DFT results

hybrid DFT (HSE06) predicts that Ga4ZnMnO8 (F-43m, No. 216) (under biaxial strain of +2% in the (111) plane) has a maximum spin magnetic moment on a single atom of 4.536 Bohr magnetons.
r²SCAN+rVV10 gives NiCN2 (P63/mmc) (on the lattice of PbCN2) a maximum spin magnetic moment on a single atom of 1.608 Bohr magnetons.
DFT-LDA gives Ta2VO6 (P42/mnm) (+3% biaxial strain in the (001) plane, other dimensions held) (remark: not the ground state) a maximum spin magnetic moment on a single atom of 2.413 Bohr magnetons.
WC predicts that Zr2Mn6B (Fm-3m) (spins up-up-down) has a maximum spin magnetic moment on a single atom of 1.523 Bohr magnetons.
optB86b-vdW predicts that Np2Te5 (P4_2/nmc, No. 137) (remark: doubtful: the k-mesh, or the interpolation on it, may be too coarse) has a maximum spin magnetic moment on a single atom of 3.529 Bohr magnetons.
DFT-LDA gives HfGaCr3Se8 (R3m, No. 160) (parallel spin configuration) a maximum spin magnetic moment on a single atom of 2.646 Bohr magnetons.
PBEsol+U predicts that neptunium trichloride (P6_3/m, No. 176) has a maximum spin magnetic moment on a single atom of 4.040 Bohr magnetons.
revTPSS predicts that RuAg2Br6 (R-3, No. 148) has a maximum spin magnetic moment on a single atom of 1.079 Bohr magnetons.
hybrid DFT (HSE06) predicts that NiSn2F6 (P-3, No. 147) (spins antiparallel between neighbouring (10-10) planes) has a maximum spin magnetic moment on a single atom of 1.793 Bohr magnetons.
hybrid DFT (HSE06) predicts that CuCr4AlSe8 (F-43m) (+2% uniaxial strain along [110]) has a maximum spin magnetic moment on a single atom of 3.203 Bohr magnetons.
DFT (r2SCAN) gives CrCdKBr6 (P312, No. 149) (under biaxial strain of +0.5% in the (0001) plane) a maximum spin magnetic moment on a single atom of 3.038 Bohr magnetons, an elastic strain energy of 0.200 meV/atom and a mean biaxial stress (tension positive) of 0.207 GPa.
DFT (PBEsol) gives FeBi2ScO6 (R-3, No. 148) (lattice parameters set to TiBi2FeO6 values) (remark: doubtful: the cells may be in different spin or electronic states, so their differences needn't come from the stated change) a maximum spin magnetic moment on a single atom of 0.904 Bohr magnetons.
rev-vdW-DF2 gives CoAuCl3 (Cmc2_1, No. 36) (lattice parameters set to AgCoCl3 values) a maximum spin magnetic moment on a single atom of 2.360 Bohr magnetons.
hybrid DFT (HSE06) predicts that AlMnO3 (R-3, No. 148) (remark: not the ground state) has a maximum spin magnetic moment on a single atom of 3.759 Bohr magnetons.
hybrid DFT (HSE06) gives InSnCrCl6 (P3) (+1.5% shear strain between [1-100] and [11-20]) a maximum spin magnetic moment on a single atom of 2.840 Bohr magnetons.
PBEsol+U gives wolframite-type nickel molybdate a maximum spin magnetic moment on a single atom of 1.725 Bohr magnetons. When NiMoO4 (C2/m) is measured, the ordered moment is 1.45 μB (for Ni, 1.5 K, neutron powder diffraction).